DFT results

When Pt2S3Te in P3m1 (-1.5% biaxial strain in the (0001) plane) is calculated with rVV10, the cell volume per atom is 20.7 A^3/atom. We ran GGA-PBEsol on Ca1 Ga3 Li1 Ru1 in R3m and found that its cell volume per atom is 17.2 A^3/atom. When Al1 Sb3 Ti2 in P-4m2 is calculated with rSCAN, the N(E) within ~0.2 eV of EF is 0.453 states/eV per atom. We ran rVV10 on α-germanium selenide in Pnma and found that its cell volume per atom is 25.0 A^3/atom. Experimentally, it has a volume of 22.91 Å³/atom (diffraction). We ran rVV10 on Lu2 N1 in R-3m and found that its elastic stiffness coefficient c33 is 181.8 GPa, its elastic stiffness coefficient c44 is 26.96 GPa, its ν (Hill average) is 0.292, its longitudinal wave velocity of the polycrystalline aggregate is 3.818 km s⁻¹, its polycrystalline shear wave velocity is 2.069 km s⁻¹ and its elastic Debye temperature θD is 257.9 K. When Hg1 K1 Li1 S2 in I-4m2 is calculated with PET-MAD-S 1.6 (machine-learned potential), the bulk modulus K is 27 GPa. We ran GGA-PBEsol on platinum(II) sulfide in P42/mmc and found that its theoretical direct band gap is 0.524 eV. Experiment gives it an optical gap of 0.8 eV (298 K). When BeCN2 in I-4m2 (at 5 GPa) is calculated with HSE06 hybrid DFT, the theoretical energy band gap is 4.95 eV. When Cs2 I2 O1 S5 in Cm is calculated with GGA-PBEsol, the formation energy from the elements is -0.25 eV per atom. When Cd2Hg2SSe3 in P3m1 is calculated with r²SCAN+D3(BJ), the cell volume per atom is 27.9 A^3/atom. When ordered RhGa0.25Al0.75 in P4/mmm is calculated with GGA-PBEsol, the formation energy from the elements is -1.00 eV per atom. We ran r2SCAN meta-GGA on S1 Se1 Sn4 Te2 in R3m (+2.4% biaxial strain in the (11-20) plane) (remark: doubtful: the cells may differ in a second way, such as a distortion that only some of them made, so their differences needn't come from the stated change) and found that its average nearest-neighbour interatomic distance is 2.920 angstrom, its shortest center-to-vertex distance in the Se coordination polyhedron is 2.879 angstrom and its longest Se bond length in the first coordination shell is 3.392 angstrom. When Cd2 S2 Se3 Zn3 in Imm2 is calculated with r2SCAN meta-GGA, the harmonic average of the effective mass of holes over crystal directions is 0.353 m₀. When scheelite-type barium molybdate in I41/a is calculated with GGA-PBEsol, the theoretical energy band gap is 4.02 eV. Measurements on BaMoO4 (I41/a) find an optical gap of 4.43 eV (at an unstated temperature, by optical absorption, on a single crystal). When pyrite-type SiN2 is calculated with DFT-LDA, the wavenumber of the lowest-lying optical phonon at the Brillouin zone centre (negative if imaginary) is 408.4 1/cm, the direction-averaged optical dielectric constant is 5.462, the directionally averaged long-wavelength refractive index is 2.337 and the double refraction (ne − no) is 0.000. We ran GGA-PBEsol on Hf2 Mn1 V3 in R-3m (remark: without LO-TO splitting) and found that its ω_max(Γ) is 328 1/cm.